DFT results

When TiIrZnAl in F-43m (-3% uniaxial deformation along [111], cell otherwise fixed) is calculated with Hartree-Fock, the calculated direct band gap is 6.298 eV.
We ran RS-DDH on AlVO4 in P2/c (at p = 3 GPa) and found that its calculated direct band gap is 2.945 eV.
When Hf2N2Te in Immm is calculated with HSE06, the calculated direct band gap is 1.589 eV.
We ran DD-r²SCANH on CaC2-type BaO2 ([100] axis strained uniaxially by -3%) and found that its calculated direct band gap is 5.133 eV.
We ran RS-DDH on CIn4Cl6O in R3m and found that its calculated direct band gap is 3.647 eV.
We ran HSE06 on GaAlBP3 in P3m1 and found that its calculated direct band gap is 1.962 eV.
We ran HSE06 on MgZn7S4Se4 in P3m1 and found that its calculated direct band gap is 2.608 eV.
When orthorhombic WSnO4 (+0.75% biaxial strain parallel to (100)) is calculated with HSE06 (remark: doubtful: two programs disagree under PBEsol), the calculated direct band gap is 2.471 eV. In the lab, unstrained WSnO4 (β, P213) shows an optical gap of 2.91 eV (powder, microcubes).
When Ca2In4SO7 in R3m is calculated with DSH, the calculated direct band gap is 3.630 eV.
When K2Na2HfTe4 in C222 is calculated with HISS, the calculated direct band gap is 3.051 eV and the direction-averaged hole mass mh (harmonic mean) is 0.930 m₀.
When ScAsS3Se in P1 is calculated with DD-RSH-CAM, the calculated direct band gap is 2.266 eV.
When ordered AlP0.2Sb0.8 in I-4 is calculated with HSE06, the calculated direct band gap is 2.152 eV.
We ran HSE06+D3(BJ) on ScInTe3 in Cmc21 and found that its calculated direct band gap is 1.127 eV and its direction-averaged hole mass mh (harmonic mean) is 0.328 m₀.
When Ca6Bi3IBr2 in C2/m is calculated with ωB97X, the calculated direct band gap is 4.915 eV.
When CaSnO3 in R-3 (-3% uniaxial strain along [11-20]) is calculated with CAM-B3LYP, the calculated direct band gap is 8.264 eV, the strain energy is 6.807 meV atom⁻¹ and the σ (uniaxial, tension positive) is -5.254 GPa.
When ordered Mo0.75W0.25O3 in Cm (-2.4% biaxial strain parallel to (001)) is calculated with r²SCAN+SOC, the calculated direct band gap is 1.028 eV.
We ran GW (G0W0@HSE06) on stannite-type Cu2ZnSiTe4 (at p = 1.5 GPa) and found that its calculated direct band gap is 1.281 eV. Experimentally, Cu2ZnSiTe4 (tetragonal, I-42m) at ambient pressure has a band gap of 1.47 eV.
We ran HSE06 on Cd2BiSbO6 in R-3 and found that its calculated direct band gap is 3.125 eV.
When ordered Cd0.2Zn0.8S in R3m ([0001]–[11-20] shear strain: +3.6%) is calculated with r²SCAN+D3(BJ), the calculated direct band gap is 2.076 eV. Experiment gives Cd0.2Zn0.8S (alloy, F-43m) a band gap of 3.25 eV (film, 190 nm, optical absorption).
When PbSnO3 in C2/m is calculated with HSE06, the calculated direct band gap is 3.111 eV. Measurements on PbSnO3 (Fd-3m) find a band gap of 2.8 eV (powder, UV-vis diffuse reflectance).
When zinc-blende BeS (-0.75% biaxial strain parallel to (110)) is calculated with TPSS, the calculated direct band gap is 5.813 eV.
When ordered In0.4Al0.6P in I-4m2 (at p = 3 GPa) is calculated with PBE0, the calculated direct band gap is 2.752 eV.
We ran HSE06 on ordered In0.4Al0.6As in I-4m2 (at p = 2 GPa) and found that its calculated direct band gap is 1.873 eV.
We ran vdW-DF2 on GaAlB2P4 in Amm2 and found that its calculated direct band gap is 1.141 eV.